First-principles data

LiNbOsSn in F-43m | MACE-MPA-0+D3(BJ) (machine-learned potential) | volume 15.4 Å³ per atom
LaScCu2O2Te2 in P4mm | optPBE-vdW | volume 19.2 Å³ per atom
Na2YInO4 in P2/m | SevenNet-l3i5 (machine-learned potential) | volume 13.6 Å³ per atom
LaAu2Pt3 in Cmmm | r2SCAN+SOC | volume 19.5 Å³ per atom
Ni2CuAl2 in P3m1 | MS-PBEl | volume 13.1 Å³ per atom
Sr2SbBr in P4/mmm | DFT-r2SCAN | volume 36.1 Å³ per atom
K2SnGeBr6 in R3 | DFT-PBEsol | volume 33.7 Å³ per atom
PtNiGeSi in Pmm2, at 2.5 GPa | DFT-PBEsol | volume 13.5 Å³ per atom
NaAgS in Cmme | PBEsol+D3(BJ) (remark: doubtful: it relaxed to a cell whose proportions differ from the given one's by over 8%) | volume 21.9 Å³ per atom
LaTlOSe2 in Aem2 | PBE0 | volume 23.7 Å³ per atom
KLi2As in Pmmn | DFT-r2SCAN | volume 23.3 Å³ per atom
ordered Cs0.5Rb2.5AuBr2 in C2/m | DFT-r2SCAN | volume 42.9 Å³ per atom
CdAs2 in I4122 | DFT-HSE06 | volume 25.5 Å³ per atom
Nb2MoCu in P4/mmm | DFT-PBEsol | volume 15.5 Å³ per atom
MgLaAg2Ga2 in P-3m1 | PET-MAD-S 1.6 (machine-learned potential) | volume 21.0 Å³ per atom
rock-salt ScS in Fm-3m | PET-OMAD-S (machine-learned potential) | volume 17.0 Å³ per atom; vs experimental value: volume = 17.23 Å³/atom (diffraction)
Mg2InHf3Ir6 in Immm | HSEsol | volume 15.9 Å³ per atom
Ba3Y in P4/mmm | DFT-r2SCAN | volume 54.4 Å³ per atom
Pb5SSe4 in C2/m | DFT-PBEsol | volume 27.8 Å³ per atom
Gd3ScO in Pm-3m, -1.2% biaxial strain parallel to (001) | HISS (remark: not the ground state) | volume 24.4 Å³ per atom
AgPdIn2Bi2 in F222 | MS0 | volume 22.9 Å³ per atom
BaCa2Mg in P4/mmm | vdW-DF-cx | volume 40.1 Å³ per atom
Sc3Cu2 in I4/mmm, external pressure of 4 GPa | SOGGA11 | volume 19.2 Å³ per atom
SrAlO3 in Pm-3m | revTPSS | volume 11.0 Å³ per atom